First-principles data

- WNi7 (space group Fm-3m), ε_[111] = +1.6%, uniaxial: MEAM (force field) total energy per atom referenced to zero strain 3.421 meV atom⁻¹, uniaxial normal stress (compression negative) 5.952 GPa
- CeRu2Sb2 (space group I4/mmm): PBEsol calculated VBM–CBM gap 0.00 eV
- AlN (aluminum nitride) (space group F-43m): r2SCAN (remark: doubtful) hole effective mass (harmonic mean over directions) 0.686 m_0
- C4H5F3O3 (space group P-1), pressure: 3 GPa: rVV10 cell volume per atom 8.4 Å3/atom; vs measured: C4H5F3O3 (P-1) at ambient pressure: volume = 9.98 Å³/atom (100 K, diffraction)
- Ni9ZnP2 (space group P4/mmm): PBEsol minimum optical phonon frequency ω_min at the Γ point (imaginary modes negative) 85.67 1/cm
- Fe2AlB2 MAB phase, ε_[100] = +1.2%, uniaxial: MS-PBEl DOS within ~0.2 eV of E_F 0.212 states/eV per atom, spin polarization near the Fermi level 20.88 %, largest atomic spin magnetic moment 1.495 μ_B, total energy per atom referenced to zero strain 1.508 meV atom⁻¹, uniaxial normal stress (compression negative) 4.498 GPa; vs measured: unstrained Fe2AlB2 (orthorhombic Fe2AlB2 type, Cmmm): ordered moment = 1 μB (powder, for Fe, magnetometry)
- Cs5AuO2Te (space group P4/mmm), -1.5% uniaxial strain along [001]: revTPSS calculated VBM–CBM gap 1.45 eV
- AlTe (space group C2/m): LDA calculated minimum direct band gap 1.515 eV